Computed values

## Nb₄Ru₄CN₃ (Pmm2, orthorhombic)
PET-MAD-S 1.6 (machine-learned potential) results
atomic volume: 12.0 Å³/atom

## 6H-ZnS (P63mc)
DFT (LDA) results
theoretical E_g (direct): 1.983 eV
observed: band gap 3.84 eV (6H)

## InAl5P2As4 (P3m1), -1.5% biaxial strain in the (0001) plane
r2SCAN+D3(BJ) results
average electron effective mass: 0.33 mₑ

## Co4RuAl3 (P4mm)
PET-OMat-S (machine-learned potential) results
Voigt–Reuss–Hill shear modulus: 68.32 GPa
VRH Young's modulus: 179.9 GPa
elastic stiffness constant C11: 200.8 GPa
elastic stiffness constant C12: 167.0 GPa
elastic stiffness constant C13: 125.8 GPa
elastic stiffness constant C33: 232.1 GPa

## Hf₃Co₆B₃Si₂Ge (Fmm2, orthorhombic), ε_biax = -2.25% in the (001) plane
HISS results
electronic DOS in a window of about ±0.4 eV centered on the Fermi energy: 0.223 states/eV per atom
strain energy: 17.03 meV per atom
mean in-plane stress (negative in compression): -10.78 GPa

## V₃Cr₄ (R3̄, rhombohedral), pressure: 5 GPa
DFT-PBEsol results
theoretical energy gap: 0.00 eV

## IrRh₅Al₈ (P2/m, monoclinic), ε_biax = -0.75% in the (001) plane
DFT-r2SCAN results
cell parameter a: 7.096 Å
b lattice parameter: 4.161 Å
c: 7.293 Å
calculated density: 7.545 g/cm3
average distance from each atom to its closest neighbor: 2.499 Å
shortest Al nearest-neighbour distance: 2.477 Å

## HfTa₃ (Fm3̄m, cubic)
DFT-PBEsol results
atomic volume: 18.4 Å³/atom

## WRh2Al (P4/mmm)
PET-OMat-S (machine-learned potential) results
formation energy per atom: -0.60 eV/atom

## NaMnO₂ (P2/c, monoclinic), -1.5% uniaxial strain parallel to [001]
DFT-PBEsol results
net magnetization: 0.00 μB per atom

## Sc₅As₄Te (Immm, orthorhombic)
PET-OMat-S (machine-learned potential) results
atomic volume: 21.6 Å³/atom

## fct FePt
RPA@PBEsol results
remark: doubtful: it includes the strain energy of another functional's geometry
formation energy per atom: -0.35 eV/atom
observed: formation enthalpy -45.9 kJ/mol, or -0.238 eV per atom (give or take 0.02)

## HgZn₂Te₃ (Cc, monoclinic)
DFT-r2SCAN results
average electron effective mass: 0.07 mₑ

## InZrN2 (R-3m)
MS-B86bl results
electronic DOS in a window of about ±0.4 eV centered on the Fermi energy: 0.354 states/eV per atom

## GdNiO₂ (P4/mmm, tetragonal)
DFT-PBEsol results
calculated density: 8.946 g/cm3
average distance from each atom to its closest neighbor: 2.050 Å
cell parameter a: 3.816 Å
c: 3.161 Å
⟨d⟩ from the Gd site to its 8 NNs: 2.478 Å

## Fe₂CoPdNi₄ (P4/mmm, tetragonal)
DFT (LDA) results
electronic DOS in a window of about ±0.2 eV centered on the Fermi energy: 0.824 states/eV per atom
degree of spin polarisation around E_F: -57.29 %
Voigt–Reuss–Hill shear modulus: 110.8 GPa
VRH Young's modulus: 288.7 GPa
elastic stiffness constant C11: 330.5 GPa
elastic stiffness constant C12: 200.9 GPa